Q: What does r2SCAN + spin-orbit coupling give for C17H21BrO (P21)?
A: The r2SCAN gap with the coupling is 3.71 eV.

Task: estimate the r2SCAN + spin-orbit coupling result for CaO4Se (I41/amd).
Answer: r2SCAN gap with the coupling 4.51 eV

Q: What does r2SCAN + spin-orbit coupling give for Ag2Ga2SSe3 (C2)?
A: The r2SCAN gap with the coupling is 1.04 eV.

Q: What does r2SCAN + spin-orbit coupling give for C3H3AgN2 (Pbca)?
A: The r2SCAN gap with the coupling is 2.98 eV.

Task: estimate the r2SCAN + spin-orbit coupling result for K2AgCaCl5 (Cmc21).
Answer: r2SCAN gap with the coupling 3.61 eV

Q: What does r2SCAN + spin-orbit coupling give for FLaPo (P63/mmc)?
A: The r2SCAN gap with the coupling is 0.30 eV.

Q: What does r2SCAN + spin-orbit coupling give for the barium silver scandium oxide Ba2AgScO4 (P4/mmm)?
A: The r2SCAN gap with the coupling is 2.28 eV.

Q: What does r2SCAN + spin-orbit coupling give for K2CeI6 (R-3)?
A: The r2SCAN gap with the coupling is 0.94 eV.

Task: estimate the r2SCAN + spin-orbit coupling result for Br6GeNa2Zn (R3).
Answer: r2SCAN gap with the coupling 3.57 eV

Task: estimate the r2SCAN + spin-orbit coupling result for the calcium lead uranium sulfide Ca2PbUS6 (R3).
Answer: r2SCAN gap with the coupling 0.44 eV

Q: What does r2SCAN + spin-orbit coupling give for the sodium strontium thorium selenide Na2SrThSe4 (P2/m)?
A: The r2SCAN gap with the coupling is 2.28 eV.

Q: What does r2SCAN + spin-orbit coupling give for the rubidium strontium bromide Rb2SrBr4 (Pbam)?
A: The r2SCAN gap with the coupling is 4.82 eV.

Task: estimate the r2SCAN + spin-orbit coupling result for MgGa2Se4 (I-42m).
Answer: r2SCAN gap with the coupling 1.62 eV
Experiment gives MgGa2Se4 (defect chalcopyrite-like, tetragonal, I-4) a band gap of 2.96 eV (powder, 300 K, UV-Vis-NIR diffuse reflectance).

Q: What does r2SCAN + spin-orbit coupling give for the indium hafnium selenide In2HfSe3 (P21/m)?
A: The r2SCAN gap with the coupling is 0.09 eV.

Task: estimate the r2SCAN + spin-orbit coupling result for the francium silver gold sulfide FrAg2AuS2 (C2/m).
Answer: r2SCAN gap with the coupling 1.95 eV

Q: What does r2SCAN + spin-orbit coupling give for LiPaS2Se (P21/m)?
A: The r2SCAN gap with the coupling is 0.37 eV.

Q: What does r2SCAN + spin-orbit coupling give for the strontium titanium nitride Sr5Ti2N6 (C2/c)?
A: The r2SCAN gap with the coupling is 2.04 eV.

Q: What does r2SCAN + spin-orbit coupling give for Sr(H2PO2)2 (C2/c)?
A: The r2SCAN gap with the coupling is 6.03 eV.

Q: What does r2SCAN + spin-orbit coupling give for C14H15NO2S (P-1)?
A: The r2SCAN gap with the coupling is 4.32 eV.

Q: What does r2SCAN + spin-orbit coupling give for KCaYBr6 (P-31c)?
A: The r2SCAN gap with the coupling is 4.80 eV.

Q: What does r2SCAN + spin-orbit coupling give for Mo2SeS3 (P3m1)?
A: The r2SCAN gap with the coupling is 0.80 eV.
In the lab, Mo2SeS3 (alloy, P63/mmc) shows an optical gap of 1.79 eV (1 layer, photoluminescence).

Q: What does r2SCAN + spin-orbit coupling give for BrCl3Pd (P1)?
A: The r2SCAN gap with the coupling is 0.58 eV.

Q: What does r2SCAN + spin-orbit coupling give for the yttrium gallium tin oxide Y3Ga5SnO14 (P321)?
A: The r2SCAN gap with the coupling is 4.02 eV.

Task: estimate the r2SCAN + spin-orbit coupling result for TiRhSn (Cm).
Answer: r2SCAN gap with the coupling 0.41 eV

Task: estimate the r2SCAN + spin-orbit coupling result for the rubidium potassium fluoride Rb5KF6 (C2/m).
Answer: r2SCAN gap with the coupling 6.43 eV

Q: What does r2SCAN + spin-orbit coupling give for the rhodium iridium chloride RhIrCl6 (C2)?
A: The r2SCAN gap with the coupling is 1.48 eV.

Task: estimate the r2SCAN + spin-orbit coupling result for TlCeNbO5 (C2/c).
Answer: r2SCAN gap with the coupling 2.05 eV

Q: What does r2SCAN + spin-orbit coupling give for C13H16N2O3Pd (P-1)?
A: The r2SCAN gap with the coupling is 3.03 eV.

Q: What does r2SCAN + spin-orbit coupling give for AsCa2MgP (Cmc21)?
A: The r2SCAN gap with the coupling is 1.60 eV.

Q: What does r2SCAN + spin-orbit coupling give for GeSe4Y2 (Fd-3m)?
A: The r2SCAN gap with the coupling is 1.29 eV.

Task: estimate the r2SCAN + spin-orbit coupling result for Bi2O2S (Pnnm).
Answer: r2SCAN gap with the coupling 0.93 eV

Q: What does r2SCAN + spin-orbit coupling give for LiSc(CN2)2 (Pbcn)?
A: The r2SCAN gap with the coupling is 3.23 eV.